Simulation summary

* CoTa [P4/mmm, No. 123]: LDA+SOC electronic density of states near the Fermi level (within about 0.2 eV) 1.029 states/eV per atom
* beta-stannous sulfide: rVV10 heat of formation -0.60 eV/atom; vs observed: SnS (Pnma): formation enthalpy = -100 kJ/mol (298 K)
* RuOCl2 [Immm], at 2 GPa: r2SCAN+rVV10 electronic density of states near the Fermi level (within about 0.2 eV) 0.239 states/eV per atom, mean Fermi speed 7.365 10⁵ m/s
* PtCoFeMn [I-4m2, No. 119]: SevenNet-l3i5 (machine-learned potential) (remark: not the ground state; doubtful: it relaxed to a cell whose proportions differ from the given one's by over 8%) elastic stiffness c11 103.2 GPa, elastic stiffness c12 150.6 GPa, elastic stiffness c13 127.8 GPa, elastic stiffness c33 266.0 GPa, elastic stiffness c44 -125.7 GPa
* CuNaBrI [P3m1, No. 156]: r2SCAN lowest optical phonon frequency at Γ (imaginary shown as negative) 30.88 cm^-1
* Ga2AlBN4 [Pm]: PBEsol atomic volume 9.7 Å³/atom
* GaAu2RuSc4 [R-3m, No. 166]: PBEsol K0 117 GPa
* Al2CoCu2Nb [Pmma, No. 51], +2% uniaxial strain along [010], other dimensions held: r2SCAN+rVV10 electronic density of states near the Fermi level (within about 0.4 eV) 0.550 states/eV per atom, total energy per atom referenced to zero strain 3.495 meV atom⁻¹, uniaxial stress (tension positive) 3.899 GPa
* C14H12N2S4 [P-1, No. 2], at 2 GPa: HSE06+D3 theoretical direct gap Eg,dir 1.662 eV, direction-averaged hole mass mh (harmonic mean) 3.259 m_e
* Mn2PdGaN [P4/mmm, No. 123]: HSE06 (remark: not the ground state) total magnetic moment per atom 1.48 μB per atom
* GaIn4AsSb4 [Imm2, No. 44], +1.6% biaxial strain in the (001) plane, other dimensions held: SOGGA theoretical band gap 0.00 eV
* ZrHfN2O [I4mm, No. 107]: r2SCAN polycrystalline shear modulus in the Voigt-Reuss-Hill approximation 42.97 GPa, polycrystalline Young's modulus (Hill) 118.6 GPa, elastic stiffness c11 203.6 GPa, elastic stiffness c12 141.7 GPa, elastic stiffness c13 131.4 GPa
* FeW2B2 [P4/mbm, No. 127], +1% uniaxial strain along [001]: LDA total magnetic moment per atom 0.29 μB per atom
* Sc4SeS2 [R-3m, No. 166]: HISS theoretical band gap 0.00 eV
* tin(II) oxide (SnO) [Cmce, No. 64], at 2 GPa: mBEEF theoretical band gap 1.41 eV; vs observed: SnO (P4/nmm) at ambient pressure: band gap = 0.7 eV
* RbKCu2C4 [P-4m2], at 4 GPa: MGGAC theoretical direct gap Eg,dir 1.848 eV
* ferruccite (sodium borofluoride), +2.4% uniaxial strain along [001]: PBEsol longest center-to-vertex distance in the Na coordination polyhedron 2.530 Å, avg. transverse strain εT -0.343 %
* In3FeMn2 [P4/mmm, No. 123]: r2SCAN electronic density of states near the Fermi level (within about 0.4 eV) 0.491 states/eV per atom, DOS spin polarization near EF -19.15 %, maximum site-projected spin moment 3.408 μB
* Sc2Ga4AlInO12 [C2], +2% uniaxial strain along [100]: PBEsol theoretical band gap 2.71 eV
* Hf2TiWCrN5 [Imm2, No. 44]: HSE06 (remark: doubtful) maximum site-projected spin moment 2.558 μB
* Ni2VSi [Pmc21]: LDA theoretical band gap 0.00 eV
* Bi2LuLa [P4/mmm, No. 123]: r2SCAN crystal density 9.048 g/cm3, mean NN distance 3.224 Å, lattice parameter along the a axis 4.564 Å, lattice parameter c 6.448 Å, mean distance d_avg of the 6 nearest atoms from the Bi site 3.226 Å
* ZnBa3O4 [R-3c, No. 167]: HSE06 heat of formation -2.36 eV/atom
* Ni4MnGe6 [I-42m, No. 121]: HSE06 total magnetic moment per atom 0.42 μB per atom
* Hg2SiSe4 [I-42m, No. 121]: SG4 elastic stiffness c33 40.54 GPa, elastic stiffness c44 20.79 GPa, Hill-averaged Poisson ratio 0.300, polycrystalline longitudinal elastic wave velocity vl 2.675 km s⁻¹, polycrystalline transverse sound velocity 1.429 km s⁻¹, elastic Debye temperature θD 158.0 K
* cupric molybdate (CuMoO4) [Cmcm, No. 63]: r2SCAN total magnetic moment per atom 0.17 μB per atom
* LuScS2 [P-3m1]: r2SCAN atomic volume 18.7 Å³/atom
* cadmium polonide (CdPo) [F-43m, No. 216]: PBEsol (remark: without LO-TO splitting) highest phonon wavenumber at q = 0 (without LO–TO splitting) 123 cm^-1
* BeCu3O4 [P-43m]: r2SCAN crystal density 5.561 g/cm3, mean NN distance 1.745 Å, lattice parameter along the a axis 4.286 Å, mean distance d_avg of the 4 nearest atoms from the O site 1.865 Å
* Ba3Zn2Ge2 [Immm]: r2SCAN theoretical band gap 0.00 eV
* CrTiNbN3 [P3m1], +2.25% biaxial strain in the (10-10) plane, other dimensions held: SevenNet-0 (machine-learned potential) total energy per atom referenced to zero strain 11.63 meV atom⁻¹, direction-averaged in-plane stress σip (positive for tension) 8.438 GPa
* VMoS2Se2 [P-6m2, No. 187]: rVV10 electronic density of states near the Fermi level (within about 0.2 eV) 0.423 states/eV per atom, DOS spin polarization near EF -50.61 %, polycrystalline shear modulus in the Voigt-Reuss-Hill approximation 28.87 GPa, polycrystalline Young's modulus (Hill) 72.56 GPa, elastic stiffness c11 164.9 GPa, elastic stiffness c12 43.30 GPa